Computed values

| Compound | Space group | System | experiment | Method | Volume [Å³ per atom] |
|---|---|---|---|---|---|
| corundum-type Mg4Ta2O9 | P-3c1 | +1.2% biaxial strain in the (11-20) plane | unstrained Mg4Ta2O9 (P-3c1): volume = 10.82 Å³/atom (diffraction) | DFT (PBEsol) | 11 |
| TiSi2O6 | #5 | pressure: 2.5 GPa | - | rigid-ion Morse (force field) | 13 |
| SrIn2TiO6 | #155 | - | - | PET-OMat-S (machine-learned potential) | 14 |
| CaCdHg6S8 | P-42m | at 8 GPa | - | DFT (PBEsol) | 23 |
| GeSi3 | #10 | - | - | GFN1-xTB (tight binding) | 23 |
| Cu2GaAlO4 | #164 | - | - | PET-MAD-S 1.6+D3(BJ) (machine-learned potential) | 10 |
| cobalt metal (Co) | #225 | - | volume = 11.13 Å³/atom (diffraction) | PBE+rVV10L | 11 |
| BaAl2 | Fd-3m | - | - | DFT (PBEsol) | 25 |
| CdAlS2Cl | #10 | pressure: 4.5 GPa | - | DFT (LDA) | 20 |
| CuNbO3 | R-3c | - | CuNbO3 (C2/m): volume = 13.54 Å³/atom (diffraction) | DFT (PBEsol) | 11 |
| W2SSe3 | #31 | - | - | r2SCAN+D3(BJ) | 20 |
| rock-salt indium monoantimonide | #225 | - | InSb (F-43m): volume = 33.98 Å³/atom (diffraction) | DFT (r2SCAN) | 28 |
| PtAu | #123 | (110) in-plane biaxial strain of +0.5% | - | EAM (force field) | 17 |
| 4H-carborundum | - | (0001) in-plane biaxial strain of +3% | unstrained SiC (R3m): volume = 10.33 Å³/atom (diffraction) | DFT (PBE) | 11 |
| AuInSeTe | #156 | pressure: 6 GPa | - | SevenNet-l3i5 (machine-learned potential) | 29 |
| CoCu2Al2 | #160 | (0001) in-plane biaxial strain of +2% | - | PET-OMat-S (machine-learned potential) | 13 |